Compound, Space group, Case, Method, Remark, Result, measured
α-quartz silica, -, -, DD-RSH-CAM, -, strong-absorption onset (α = 10 μm⁻¹) 12.43 eV; reflectivity at 589 nm 3.150 %; index of refraction at 589 nm 1.432; extinction coefficient at 589 nm 0.000; index of refraction at 193 nm 1.478; extinction coefficient at 193 nm 0.000, "refractive index 1.544 (quartz, at 589 nm, birefringent)"
GaAlO₃, "Cmc2₁, no. 36", -, rev-vdW-DF2, -, strong-absorption onset (α = 10 μm⁻¹) 4.316 eV; reflectivity at 589 nm 10.92 %; index of refraction at 589 nm 1.987; extinction coefficient at 589 nm 0.000; index of refraction at 193 nm 2.192; extinction coefficient at 193 nm 0.477, -
Cd₂BiSbO₆, "R3̄, no. 148", -, DFT-HSE06, -, strong-absorption onset (α = 10 μm⁻¹) 3.882 eV; reflectivity at 589 nm 13.28 %; index of refraction at 589 nm 2.146; extinction coefficient at 589 nm 0.000; index of refraction at 193 nm 2.170; extinction coefficient at 193 nm 0.800, -
trigonal selenium, "P3₁21, no. 152", +3% shear strain between [11-20] and [0001], mBJ, doubtful: the result may owe much to the strain of another method's geometry, strong-absorption onset (α = 10 μm⁻¹) 2.621 eV, -
InWN₃, "Pmc2₁, no. 26", +2% biaxial strain in the (001) plane, AK13, -, strong-absorption onset (α = 10 μm⁻¹) 2.213 eV; reflectivity at 589 nm 35.95 %; index of refraction at 589 nm 3.955; extinction coefficient at 589 nm 0.380; index of refraction at 193 nm 1.974; extinction coefficient at 193 nm 1.667, -
NaCd₂InS₄, "Cm, no. 8", on the lattice of AgCd2InS4, HSE12, -, strong-absorption onset (α = 10 μm⁻¹) 4.046 eV; reflectivity at 589 nm 14.54 %; index of refraction at 589 nm 2.233; extinction coefficient at 589 nm 0.000; index of refraction at 193 nm 2.345; extinction coefficient at 193 nm 1.150, -
Na₂MnSnTe₄, "P4̄, no. 81", -, DFT-HSE06, doubtful: the result may have an error that comes from the set-up or the analysis, strong-absorption onset (α = 10 μm⁻¹) 1.616 eV, -
tin monoxide (SnO), "Pca2₁, no. 29", "+3% uniaxial strain along [100], other dimensions held", SCAN+rVV10, -, strong-absorption onset (α = 10 μm⁻¹) 2.945 eV; reflectivity at 589 nm 23.75 %; index of refraction at 589 nm 2.901; extinction coefficient at 589 nm 0.037; index of refraction at 193 nm 1.542; extinction coefficient at 193 nm 1.247, unstrained SnO (P4/nmm): refractive index 2.78 (at 589 nm)
Sn₂Cd₂S₃Se, "Pmm2, no. 25", on the lattice of Pb2Cd2S3Se, DFT-PBEsol, -, strong-absorption onset (α = 10 μm⁻¹) 1.589 eV; reflectivity at 589 nm 30.06 %; index of refraction at 589 nm 2.684; extinction coefficient at 589 nm 1.333; index of refraction at 193 nm 1.180; extinction coefficient at 193 nm 1.880, -
Ag₂Bi₂ZrO₄Se₂, "I4/mmm, no. 139", -0.75% biaxial strain in the (001) plane, DFT-PBEsol, -, strong-absorption onset (α = 10 μm⁻¹) 1.423 eV; reflectivity at 589 nm 35.66 %; index of refraction at 589 nm 3.824; index of refraction at 193 nm 1.770; extinction coefficient at 193 nm 1.894, -
Cd₅MgSTe₅, "Pmm2, no. 25", -, DFT-PBEsol, -, strong-absorption onset (α = 10 μm⁻¹) 2.269 eV; reflectivity at 589 nm 28.08 %; index of refraction at 589 nm 3.213; extinction coefficient at 589 nm 0.345; index of refraction at 193 nm 1.350; extinction coefficient at 193 nm 2.227, -
chalcopyrite cadmium germanium phosphide, -, +2.4% biaxial strain in the (110) plane, DFT-PBEsol, -, strong-absorption onset (α = 10 μm⁻¹) 1.595 eV; reflectivity at 589 nm 43.12 %; index of refraction at 589 nm 3.941; extinction coefficient at 589 nm 1.817; index of refraction at 193 nm 1.242; extinction coefficient at 193 nm 2.474, "unstrained CdGeP2 (chalcopyrite, I-42d): refractive index 3.15 (at 10600 nm)"
ordered Ga₀.₅Al₀.₅Se, "P6̄m2, no. 187", "-3% biaxial strain in the (0001) plane, other dimensions held", HSE06+D3, -, strong-absorption onset (α = 10 μm⁻¹) 3.574 eV; reflectivity at 589 nm 20.94 %; index of refraction at 589 nm 2.687; extinction coefficient at 589 nm 0.000; index of refraction at 193 nm 2.611; extinction coefficient at 193 nm 2.230, -
gamma-germanium nitride, -, "-2.4% biaxial strain in the (110) plane, other dimensions held", DFT-PBEsol, -, strong-absorption onset (α = 10 μm⁻¹) 4.176 eV; reflectivity at 589 nm 20.80 %; index of refraction at 589 nm 2.677; extinction coefficient at 589 nm 0.001; index of refraction at 193 nm 3.325; extinction coefficient at 193 nm 1.127, unstrained Ge3N4 (Fd-3m): refractive index 2.4 (Brillouin scattering combined with laser ultrasonics)
4H-zinc sulfide, -, +1% biaxial strain in the (11-20) plane, DFT-PBEsol, -, strong-absorption onset (α = 10 μm⁻¹) 3.589 eV; reflectivity at 589 nm 22.71 %; index of refraction at 589 nm 2.820; extinction coefficient at 589 nm 0.059; index of refraction at 193 nm 2.255; extinction coefficient at 193 nm 2.116, "unstrained ZnS (sphalerite, F-43m): refractive index 2.37 (at 589 nm, mineral)"
Na₂AlH₅, "P4/mmm, no. 123", +3.6% biaxial strain in the (110) plane, DD-PBE0, -, strong-absorption onset (α = 10 μm⁻¹) 7.072 eV; reflectivity at 589 nm 5.576 %; index of refraction at 589 nm 1.618; extinction coefficient at 589 nm 0.000; index of refraction at 193 nm 2.028; extinction coefficient at 193 nm 0.027, -
Pb2AgCuS2F2, P-4m2, -, B1WC, -, strong-absorption onset (α = 10 μm⁻¹) 2.664 eV; reflectivity at 589 nm 24.57 %; index of refraction at 589 nm 2.966; extinction coefficient at 589 nm 0.000; index of refraction at 193 nm 2.404; extinction coefficient at 193 nm 1.637, -
SrCuSF, "P4/nmm, no. 129", "-3.6% uniaxial strain along [001], other dimensions held", M08-SO, -, strong-absorption onset (α = 10 μm⁻¹) 6.105 eV; reflectivity at 589 nm 11.23 %; index of refraction at 589 nm 2.008; extinction coefficient at 589 nm 0.000; index of refraction at 193 nm 2.623; extinction coefficient at 193 nm 0.278, -
TiSHBr, "R3m, no. 160", on the lattice of TiSHCl, rVV10, -, strong-absorption onset (α = 10 μm⁻¹) 1.446 eV; reflectivity at 589 nm 33.89 %; index of refraction at 589 nm 3.724; extinction coefficient at 589 nm 0.464; index of refraction at 193 nm 1.208; extinction coefficient at 193 nm 1.711, -
In2GaPAs2, Pm, -, DFT-r2SCAN, -, strong-absorption onset (α = 10 μm⁻¹) 1.978 eV; reflectivity at 589 nm 37.48 %; index of refraction at 589 nm 4.037; extinction coefficient at 589 nm 0.676; index of refraction at 193 nm 1.335; extinction coefficient at 193 nm 2.626, -
Na₂ScBiSe₂S₂, "P2/m, no. 10", -, DFT-PBEsol, -, strong-absorption onset (α = 10 μm⁻¹) 2.265 eV; reflectivity at 589 nm 34.93 %; index of refraction at 589 nm 3.884; extinction coefficient at 589 nm 0.153; index of refraction at 193 nm 1.099; extinction coefficient at 193 nm 1.457, -
calcium hexafluorosilicate (CaSiF₆), "R3̄, no. 148", -2% uniaxial strain along [0001], DFT-HSE06, -, strong-absorption onset (α = 10 μm⁻¹) 11.02 eV; reflectivity at 589 nm 1.746 %; index of refraction at 589 nm 1.304; extinction coefficient at 589 nm 0.000; index of refraction at 193 nm 1.342; extinction coefficient at 193 nm 0.000, -
Pb4GeS5, I4, -, DFT-PBEsol, -, strong-absorption onset (α = 10 μm⁻¹) 1.296 eV; reflectivity at 589 nm 49.61 %; index of refraction at 589 nm 5.122; extinction coefficient at 589 nm 1.784; index of refraction at 193 nm 1.015; extinction coefficient at 193 nm 1.746, -
Cu₂SiSe₃, "Cmc2₁, no. 36", -, DFT-HSE06, -, strong-absorption onset (α = 10 μm⁻¹) 2.574 eV; reflectivity at 589 nm 26.24 %; index of refraction at 589 nm 3.097; extinction coefficient at 589 nm 0.090; index of refraction at 193 nm 2.292; extinction coefficient at 193 nm 1.619, -
Cs₂InH₄F, "P4/mmm, no. 123", -, DFT-HSE06, -, strong-absorption onset (α = 10 μm⁻¹) 4.871 eV; reflectivity at 589 nm 6.438 %; index of refraction at 589 nm 1.680; extinction coefficient at 589 nm 0.000; index of refraction at 193 nm 1.705; extinction coefficient at 193 nm 0.560, -
Cu₂ZnSiTe₄, "P1, no. 1", -, DFT-PBEsol, -, strong-absorption onset (α = 10 μm⁻¹) 1.223 eV; reflectivity at 589 nm 36.53 %; index of refraction at 589 nm 3.769; extinction coefficient at 589 nm 1.004; index of refraction at 193 nm 1.500; extinction coefficient at 193 nm 2.273, -
Y5AgSe8, I-4, +1.12% shear strain between [001] and [100], DFT-PBEsol, -, strong-absorption onset (α = 10 μm⁻¹) 1.990 eV; reflectivity at 589 nm 39.60 %; index of refraction at 589 nm 4.296; extinction coefficient at 589 nm 0.635; index of refraction at 193 nm 1.778; extinction coefficient at 193 nm 2.253, -
Hf₄ZrTiN₄O₆, "Cm, no. 8", at 6 GPa, DFT-PBEsol, -, strong-absorption onset (α = 10 μm⁻¹) 2.641 eV; reflectivity at 589 nm 22.31 %; index of refraction at 589 nm 2.790; extinction coefficient at 589 nm 0.000; index of refraction at 193 nm 2.382; extinction coefficient at 193 nm 1.403, -
ScSnIO₆, "P312, no. 149", -, MS-B86bl, -, strong-absorption onset (α = 10 μm⁻¹) 1.993 eV; reflectivity at 589 nm 26.70 %; index of refraction at 589 nm 2.981; extinction coefficient at 589 nm 0.647; index of refraction at 193 nm 2.033; extinction coefficient at 193 nm 1.990, -
LiICl2, P63/mmc, -, WC, -, strong-absorption onset (α = 10 μm⁻¹) 3.244 eV; reflectivity at 589 nm 16.11 %; index of refraction at 589 nm 2.339; extinction coefficient at 589 nm 0.057; index of refraction at 193 nm 1.682; extinction coefficient at 193 nm 0.104, -
scandium(III) selenide (Sc₂Se₃), "Pnma, no. 62", -, DFT-HSE06, -, strong-absorption onset (α = 10 μm⁻¹) 1.948 eV; reflectivity at 589 nm 34.00 %; index of refraction at 589 nm 3.703; extinction coefficient at 589 nm 0.569; index of refraction at 193 nm 1.486; extinction coefficient at 193 nm 2.022, -
BaLi₄Sb₂, "R3̄m, no. 166", +2.25% shear strain between [0001] and [11-20], GW (G0W0 from r²SCAN), -, strong-absorption onset (α = 10 μm⁻¹) 2.287 eV; reflectivity at 589 nm 31.76 %; index of refraction at 589 nm 3.581; extinction coefficient at 589 nm 0.069; index of refraction at 193 nm 1.076; extinction coefficient at 193 nm 2.118, -